First-principles data

A neutral S vacancy in Sc2SbS (R3m) (28-atom cell) was studied in DFT-HSE06, where its D(E) averaged from about 0.4 eV below to about 0.4 eV above E_F equals 0.471 states/eV per atom. the indium gold antimonide InAu2Sb (P-6m2, #187) was studied in DFT-r2SCAN, where its unit-cell parameter a equals 4.349 Å, its lattice constant c equals 5.592 Å, its ρ equals 11.43 g/cc, its avg. NN distance r_NN equals 2.824 Å and its shortest nearest-neighbor distance equals 2.775 Å. Within DFT-r2SCAN, the zirconium oxide ZrO2 (P4/nbm, #125) is found to have an average volume per atom of 11.2 Å^3/atom. When ZrO2 (P21/c) is measured, the volume is 11.73 Å³/atom (298 K, diffraction). Within MS2, a (10-10)-oriented surface of Pb5SnS4Se2 (P-3m1, #164) (7.3 Å film) (remark: doubtful: it includes the strain energy of another functional's geometry) is found to have a surface energy γ of 0.36 J/m².